DFT results

crystal & space group & system & experiment & functional & remark & result \\
\hline
HfSnS4 & P2/m, monoclinic & on the lattice of SnPtS4 & - & rVV10 & - & N(E) within ~0.2 eV of E_F 0.107 states/eV per atom \\
InSnCrF6 & P3, trigonal & - & - & rVV10 & - & formation enthalpy -2.44 eV/atom \\
Ni3N2 & R-3c & - & - & vdW-DF-cx & - & calculated energy band gap 0.00 eV \\
HgHF & P4/nmm, tetragonal & - & - & GAM & without LO-TO splitting & highest phonon wavenumber at q = 0 (without LO–TO splitting) 652 cm^-1 \\
Hg3ZnTe4 & Amm2 & - & - & HSE06 & doubtful: it includes the strain energy of another functional's geometry & ΔE relative to the I-42m configuration 6.783 meV/atom \\
Nb6FeBi2 & P-62m & -1.5% biaxial strain in the (11-20) plane & - & r2SCAN & doubtful: the cells may differ in a second way, such as a distortion that only some of them made, so their differences needn't come from the stated change & distance from niobium to the closest atom in its first coordination shell 2.410 Å \\
HfWS2Te2 & P3m1 & - & - & LDA & - & calculated energy band gap 0.00 eV \\
ordered SnSe0.5Te0.5 & - & two-dimensional crystal, -1% biaxial strain in its plane & - & HSE12s & - & IP 4.31 eV \\
Au2SnSb & P4/mmm, tetragonal & -0.8% uniaxial strain along [110] & - & PBEsol+D3 & - & N(E) within ~0.2 eV of E_F 0.443 states/eV per atom; ⟨v_F⟩ 11.46 10⁵ m/s \\
RuCo2NiRh2Al6 & Pmm2, orthorhombic & - & - & r2SCAN+rVV10 & - & formation enthalpy -0.80 eV/atom \\
CdHg2ZnO4 & Cmmm & - & - & MN15-L & - & N(E) within ~0.2 eV of E_F 0.134 states/eV per atom \\
Cd5Hg2STe6 & Cm, monoclinic & +1.2% biaxial strain in the (001) plane & - & Stillinger-Weber (force field) & - & strain energy per atom 2.035 meV/atom; average in-plane normal stress (+ tensile, − compressive) 0.829 GPa \\
Na3VTe4 & R3m, rhombohedral & - & - & r2SCAN & - & volume 30.9 Å3/atom \\
LaAuO3 & Ama2 & on the lattice of LaCuO3 & - & r2SCAN0 & - & calculated energy band gap 4.64 eV \\
KLiAuAs & R3m, rhombohedral & - & - & LDA & - & N(E) within ~0.2 eV of E_F 0.066 states/eV per atom \\
Cu2ZnSiSe4 & Pmn21 & +2% biaxial strain in the (010) plane, other dimensions held & Cu2ZnSiSe4 (Pmn21): band gap 2.35 eV (roughly, a direct gap, at room temperature, by electrolyte electroreflectance, on a single crystal) & r2SCANh & - & calculated energy band gap 1.42 eV \\
C3Br6 & P-1, triclinic & - & - & vdW-DF2 & - & calculated direct band gap 2.280 eV \\
MgZrIrIn & F-43m, cubic & - & - & r2SCAN & - & a-axis length 6.597 Å; ρ_calc 9.777 g/cc; mean NN distance 2.857 Å \\
NbWB2 & P1, triclinic & P1 order with 55% unlike pairs & - & PBEsol & doubtful: it relaxed to a cell whose proportions differ from the given one's by over 8% & volume 10.7 Å3/atom \\
Mn6ZnSn & Pm, monoclinic & at 4 GPa & - & r2SCAN & doubtful: the cell isn't fully relaxed & calculated energy band gap 0.00 eV \\
MnCr6Ga6 & Immm & - & - & LDA & doubtful: it includes the strain energy of another functional's geometry & formation enthalpy 0.10 eV/atom \\
PdPt3GeSi3 & R3m, rhombohedral & - & - & HSE06 & - & N(E) within ~0.2 eV of E_F 0.113 states/eV per atom \\
In2SnSTe2 & P3m1, trigonal & - & - & HSE06 & doubtful: it relaxed to a cell whose proportions differ from the given one's by over 8% & N(E) within ~0.2 eV of E_F 0.051 states/eV per atom \\
Ga3AlAs3Sb & R3m & +2.4% biaxial strain in the (0001) plane & - & HSE06 & - & calculated direct band gap 0.564 eV; strain energy per atom 12.43 meV/atom; average in-plane normal stress (+ tensile, − compressive) 3.405 GPa \\
TaCoRu & P6_3/mmc, hexagonal & - & - & r2SCAN & - & volume 13.6 Å3/atom \\
Ga2Al3P5 & Cm & - & - & r2SCAN & - & volume 20.4 Å3/atom \\
tellurium trioxide & P6_322, hexagonal & - & - & PBEsol & doubtful: two programs disagree under PBEsol & extinction coefficient κ (λ = 193 nm) 0.785 \\
LaYBiO2 & P4/mmm & - & - & r2SCAN+SOC & - & N(E) within ~0.2 eV of E_F 0.141 states/eV per atom \\
Hf4RhCu & Cmmm, orthorhombic & - & - & r2SCAN+rVV10 & - & formation enthalpy -0.41 eV/atom \\
Rb2CoF6 & Fm-3m & -3.6% uniaxial strain along [001] & - & AM05 & - & N(E) within ~0.2 eV of E_F 0.897 states/eV per atom; spin polarization around the Fermi energy -100 %; largest atomic spin magnetic moment 0.818 μB \\
Co3NiAl2 & Cm, monoclinic & - & - & PBEsol+DMFT & - & largest paramagnetic-state d-shell local moment at long times 0.499 μB; largest instantaneous d-electron local moment 1.495 μB; m*/m_band 1.685 \\
MnFePd2 & I4/mmm & on the lattice of TiFePd2 & - & r2SCAN & - & bulk modulus K 150 GPa \\